Computed values

## Sn4P3 [R-3m], [11-20] axis strained uniaxially by -0.75%
MACE-MPA-0 (machine-learned potential) results
volume: 23.6 Å³ per atom

## NbSiC2 [P-4m2]
PET-OMat-S (machine-learned potential) results
volume: 12.5 Å³ per atom

## CsCu2Br3 [Cmcm], at 1 GPa
PET-OMAD-S (machine-learned potential) results
volume: 26.3 Å³ per atom
experiment: CsCu2Br3 (Cmcm) at ambient pressure: volume = 29.52 Å³/atom (diffraction)

## Ga2S2Se [Imm2]
DFT (PBE) results
volume: 24.0 Å³ per atom

## GeYSbS4 [I-4m2], at 3 GPa
PET-MAD-S 1.6 (machine-learned potential) results
volume: 22.4 Å³ per atom

## BeGeCTe [R3m]
rev-vdW-DF2 results
volume: 16.7 Å³ per atom

## InGaPAs [Pm], (100) biaxial strain, ε = -1.5%
PET-OMat-S (machine-learned potential) results
volume: 24.5 Å³ per atom

## GeSiN2O [P1], P1-type order, 52% pairs of dissimilar atoms
DFT-LDA results
volume: 12.4 Å³ per atom

## CdZn3Sn2O8 [Imm2]
DFT (PBEsol) results
volume: 12.3 Å³ per atom

## CdZnSe2 [P-4m2]
PET-OMAD-S (machine-learned potential) results
volume: 25.1 Å³ per atom

## NiAs-type NbS, (0001) biaxial strain, ε = +3%
r2SCAN meta-GGA results
volume: 16.2 Å³ per atom
experiment: unstrained NbS (P63/mmc): volume = 15.42 Å³/atom (diffraction)

## Na2TaNbO6 [Fm-3m], +1% uniaxial strain along [110]
r2SCAN meta-GGA results
volume: 12.4 Å³ per atom

## CdSnSe2 [P-4m2]
DFT (PBE) results
volume: 34.1 Å³ per atom

## Sc2BiFeO6 [Cm], (001) biaxial strain, ε = -2%
PET-OMat-S (machine-learned potential) results
volume: 17.5 Å³ per atom

## Au5Ag2 [R-3m], (0001) biaxial strain, ε = -0.75%
DFT (PBE) results
volume: 17.8 Å³ per atom

## V2Mo2Ge3Si5 [Amm2]
DFT (PBEsol) results
volume: 13.5 Å³ per atom